cubic Cs3In6Cl (No. 221) by DFT-r2SCAN => heat of formation -0.6 eV/atom
monoclinic RbCoGe2O6 (No. 15) by r2SCAN+rVV10 => G-modulus 44 GPa, tensile modulus 114 GPa
cubic Np2Ni13Rh8B6 (No. 225) by DFT-r2SCAN (remark: the magnetic order is undecided) => largest site-resolved magnetic moment 2.28 Bohr magnetons, saturation magnetisation μ_0M_s 0.03 T, abs(P(EF)) 44 %, ferromagnetic stabilization energy relative to the lowest competing magnetic order -97.1 meV per magnetic atom
tetragonal lithium magnesium orthosilicate (Li2MgSiO4) (No. 82) by derived from r2SCAN and from AFQMC on cohesion (with the RPA's size correction) => volume-normalised AFQMC cohesive energy 0.530 eV/Å³
triclinic LiNiF3 (No. 1) by r2SCAN+rVV10 => saturation magnetisation μ_0M_s 0.23 T, ferromagnetic stabilization energy relative to the lowest competing magnetic order -15 meV per magnetic atom
hexagonal NaCaP (No. 189) by DFT-HSE06 => computed direct gap Eg^dir 2.05 eV
hexagonal CaNi2Zn3 (No. 191) by DFT-r2SCAN => heat of formation -0.3 eV/atom
orthorhombic Cr3BC (No. 63) by DFT-PBE => calculated density 6.45 g/cm^3, energy above the convex hull of competing phases 38 meV per atom, cohesion energy 5.54 eV/atom, total DOS at the Fermi energy 0.82 per eV per atom
rhombohedral Li3Mo2N4 (No. 166) by DFT-r2SCAN => volume 10 A^3/atom
CrV4O6 (P1) by r2SCAN+U => energy above the convex hull of competing phases 38 meV per atom
Ba2CeTa2N6 (I4/mmm) by r2SCAN+rVV10 => calculated density 8.25 g/cm^3, energy above the convex hull of competing phases -71 meV per atom, cohesion energy 6.48 eV/atom
monoclinic NaCuMnS2 (No. 11) by DFT-r2SCAN => volume 18 A^3/atom
tetragonal Tl2CuNiF6 (No. 127) by a study of an altermagnet's splitting in HSE06 (with r2SCAN+rVV10's k-mesh correction) (remark: from a coarse k-mesh) => mean altermagnetic spin-splitting energy calculated with the HSE06 hybrid functional 0.002 eV
tetragonal CaAu2GaAs (No. 107) by DFT-r2SCAN => volume 21 A^3/atom
orthorhombic Cs2CuSbBr6 (No. 38) by HSEsol => magnetic moment per atom 0.0 Bohr magnetons per atom
rhombohedral sodium cyanate (NaOCN) (No. 160), start: r²SCAN by GW (G0W0 from r2SCAN) => computed bandgap 8.2 eV
rhombohedral Ca2BN2Cl (No. 166) by DFT-HSE06 => computed direct gap Eg^dir 4.55 eV, calculated density 2.41 g/cm^3, energy above the convex hull of competing phases -47 meV per atom; vs experimental value: Ca2BN2Cl (orthorhombic): density = 2.523 g/cm³ (from X-ray cell); Ca2BN2Cl (Pnma): band gap = 3.99 eV (powder, diffuse reflectance)
La2GeTe (R-3m) by DFT-PBE => calculated density 6.05 g/cm^3, energy above the convex hull of competing phases -53 meV per atom, cohesion energy 4.93 eV/atom, total DOS at the Fermi energy 0.15 per eV per atom
monoclinic Cu2F5 (No. 15) by r2SCAN+rVV10 => volume 11 A^3/atom
defect chalcopyrite zinc indium telluride by r2SCAN+rVV10 => calculated density 5.72 g/cm^3, energy above the convex hull of competing phases -17 meV per atom, cohesion energy 2.90 eV/atom; vs experimental value: density = 5.83 g/cm³ (defect chalcopyrite)
rhombohedral Cs3Au3Sb2 (No. 166) by an optimally tuned hybrid (PBE-based) => tuned short-range exact-exchange mixing parameter 25.8 %, quadratic spread of the Wannier function used to tune the functional 4.94 Å²
Lu4Hf3O12 (P-1) by r2SCANh => magnetic moment per atom 0.0 Bohr magnetons per atom
triclinic Na4CuO4 (No. 2) by DFT-r2SCAN => volume 13 A^3/atom
USbSe (P4/nmm) by DFT-r2SCAN => volume 26 A^3/atom; vs experimental value: volume = 25.20 Å³/atom (diffraction)